{"compound": "orthorhombic Sb2Se3", "space_group": "Pnma", "method": "r²SCAN+rVV10", "remark": "without LO-TO splitting", "highest zone-center phonon [cm⁻¹]": 230, "lab value": "highest zone-centre phonon = 213.3 cm⁻¹ (orthorhombic Pbnm, single crystal, Raman spectroscopy)"}
{"compound": "AlTi4N3", "space_group": "P63/mmc", "method": "r²SCAN+D3", "remark": "without LO-TO splitting", "highest zone-center phonon [cm⁻¹]": 626, "lab value": "highest zone-centre phonon = 592 cm⁻¹ (300 K, Raman scattering)"}
{"compound": "tetragonal copper iron sulfide (CuFeS2)", "space_group": "I-42d", "method": "HSE06+D3", "remark": "D3 may have made this false; without LO-TO splitting", "highest zone-center phonon [cm⁻¹]": 380}
{"compound": "rock salt chromium nitride", "space_group": "Fm-3m", "method": "r²SCAN+D4", "remark": "without LO-TO splitting", "highest zone-center phonon [cm⁻¹]": 390, "lab value": "CrN (Fm-3m): highest zone-centre phonon = 403 cm⁻¹ (film, 300 K, far-infrared ellipsometry)"}
{"compound": "orthorhombic antimony selenoiodide (SbSeI)", "space_group": "Pnma", "method": "vdW-DF3-opt2", "remark": "without LO-TO splitting", "highest zone-center phonon [cm⁻¹]": 202, "lab value": "SbSeI (Pnma): highest zone-centre phonon = 206 cm⁻¹ (film, Raman scattering)"}
{"compound": "kyawthuite (bismuth antimonate)", "method": "SCAN", "remark": "without LO-TO splitting", "highest zone-center phonon [cm⁻¹]": 768, "lab value": "highest zone-centre phonon = 783 cm⁻¹ (powder, Raman)"}
{"compound": "CdO", "space_group": "Fm-3m", "method": "HSE06+D3", "remark": "without LO-TO splitting", "highest zone-center phonon [cm⁻¹]": 274, "lab value": "highest zone-centre phonon = 262 cm⁻¹ (rocksalt, infrared measurements)"}
{"compound": "rock salt calcium sulfide", "space_group": "Fm-3m", "method": "BLYP", "remark": "without LO-TO splitting", "highest zone-center phonon [cm⁻¹]": 199, "lab value": "highest zone-centre phonon = 229 cm⁻¹ (single crystal, infrared reflection)"}
{"compound": "orthorhombic antimony trisulfide", "method": "PBE+D3", "remark": "without LO-TO splitting", "highest zone-center phonon [cm⁻¹]": 325}
{"compound": "LiF", "space_group": "Fm-3m", "method": "vdW-DF2", "remark": "without LO-TO splitting", "highest zone-center phonon [cm⁻¹]": 266, "lab value": "highest zone-centre phonon = 305.2 cm⁻¹"}
{"compound": "rock-salt EuTe", "space_group": "Fm-3m", "method": "B3LYP", "remark": "without LO-TO splitting", "highest zone-center phonon [cm⁻¹]": 92, "lab value": "EuTe (Fm-3m): highest zone-centre phonon = 109.5 cm⁻¹ (film, 5 K, far-infrared transmission)"}
{"compound": "cubic cadmium fluoride", "method": "PBE+D3", "remark": "without LO-TO splitting", "highest zone-center phonon [cm⁻¹]": 296, "lab value": "highest zone-centre phonon = 315 cm⁻¹ (300 K, Raman scattering)"}
{"compound": "orthorhombic potassium triniobate (KNb3O8)", "space_group": "Cmcm", "method": "PET-OMat, harmonic, on a structure that the potential relaxed and DFT didn't", "remark": "without LO-TO splitting", "highest zone-center phonon [cm⁻¹]": 950}
{"compound": "orthorhombic perovskite neodymium gallate", "method": "revPBE", "remark": "without LO-TO splitting", "highest zone-center phonon [cm⁻¹]": 614}
{"compound": "1T-titanium diselenide", "space_group": "P-3m1", "method": "PET-OMat, harmonic, on a structure that the potential relaxed and DFT didn't", "remark": "without LO-TO splitting", "highest zone-center phonon [cm⁻¹]": 301}
{"compound": "cubic cadmium telluride", "method": "HSEsol", "remark": "without LO-TO splitting", "highest zone-center phonon [cm⁻¹]": 144, "lab value": "highest zone-centre phonon = 141 cm⁻¹ (Raman scattering)"}
{"compound": "cubic diamond (carbon)", "method": "r²SCAN+D4", "remark": "without LO-TO splitting", "highest zone-center phonon [cm⁻¹]": 1330, "lab value": "highest zone-centre phonon = 1332 cm⁻¹ (diamond, single crystal, Raman)"}
{"compound": "ZnCo2O4", "space_group": "Fd-3m", "method": "AM05", "remark": "without LO-TO splitting", "highest zone-center phonon [cm⁻¹]": 692, "lab value": "ZnCo2O4 (spinel, Fd-3m): highest zone-centre phonon = 686.31 cm⁻¹ (A1g, Raman-active modes only, cation-disordered electrodeposited film)"}
{"compound": "zinc blende copper(I) bromide", "method": "DFT-PBE", "remark": "without LO-TO splitting", "highest zone-center phonon [cm⁻¹]": 118, "lab value": "highest zone-centre phonon = 135 cm⁻¹ (77 K, inelastic neutron scattering)"}
{"compound": "rhombohedral tin arsenide Sn4As3", "space_group": "R-3m", "method": "PET-OMAD, harmonic, on a structure that the potential relaxed and DFT didn't", "remark": "without LO-TO splitting", "highest zone-center phonon [cm⁻¹]": 163, "lab value": "Sn4As3 (R3m): highest zone-centre phonon = 178 cm⁻¹ (single crystal, polarized Raman)"}
{"compound": "Li2GeO3", "space_group": "Cmc21", "method": "rVV10", "remark": "without LO-TO splitting", "highest zone-center phonon [cm⁻¹]": 752}
{"compound": "CsCl-type cesium iodide", "method": "PBE0", "remark": "without LO-TO splitting", "highest zone-center phonon [cm⁻¹]": 49, "lab value": "highest zone-centre phonon = 63.71 cm⁻¹ (measured phonon dispersion)"}
{"compound": "ferroelectric sodium nitrite", "method": "r²SCANh", "remark": "without LO-TO splitting", "highest zone-center phonon [cm⁻¹]": 1404, "lab value": "highest zone-centre phonon = 1327 cm⁻¹ (powder, Raman)"}
{"compound": "B1 potassium chloride", "method": "rev-vdW-DF2", "remark": "without LO-TO splitting", "highest zone-center phonon [cm⁻¹]": 147, "lab value": "highest zone-centre phonon = 145.4 cm⁻¹"}
{"compound": "monoclinic gallium(III) sulfide", "space_group": "Cc", "method": "r²SCAN+rVV10", "remark": "without LO-TO splitting", "highest zone-center phonon [cm⁻¹]": 406, "lab value": "highest zone-centre phonon = 407 cm⁻¹ (powder, Raman scattering)"}
{"compound": "portlandite (calcium hydroxide)", "method": "r²SCAN+rVV10, harmonic", "remark": "without LO-TO splitting", "highest zone-center phonon [cm⁻¹]": 3790, "lab value": "highest zone-centre phonon = 3645 cm⁻¹ (brucite type, powder, infrared spectroscopy)"}
{"compound": "CdCl2", "space_group": "R-3m", "method": "DFT-HSE06", "remark": "without LO-TO splitting", "highest zone-center phonon [cm⁻¹]": 215}
{"compound": "WTe2", "space_group": "Pmn21", "method": "rVV10", "remark": "without LO-TO splitting", "highest zone-center phonon [cm⁻¹]": 222}
{"compound": "cubic indium phosphide", "space_group": "F-43m", "method": "optB88-vdW", "remark": "without LO-TO splitting", "highest zone-center phonon [cm⁻¹]": 286, "lab value": "highest zone-centre phonon = 306.9 cm⁻¹ (zinc blende (B3), confocal micro-Raman)"}
{"compound": "rock salt barium oxide", "space_group": "Fm-3m", "method": "PET-OMAD, harmonic, on a structure that the potential relaxed and DFT didn't", "remark": "without LO-TO splitting", "highest zone-center phonon [cm⁻¹]": 88, "lab value": "highest zone-centre phonon = 146 cm⁻¹ (infrared TO mode)"}
{"compound": "EuF2", "space_group": "Fm-3m", "method": "vdW-DF3-opt2", "remark": "without LO-TO splitting", "highest zone-center phonon [cm⁻¹]": 281}
{"compound": "hexagonal titanium indium carbide Ti2InC", "space_group": "P63/mmc", "method": "PET-MAD, harmonic, on a structure that the potential relaxed and DFT didn't", "remark": "without LO-TO splitting", "highest zone-center phonon [cm⁻¹]": 616}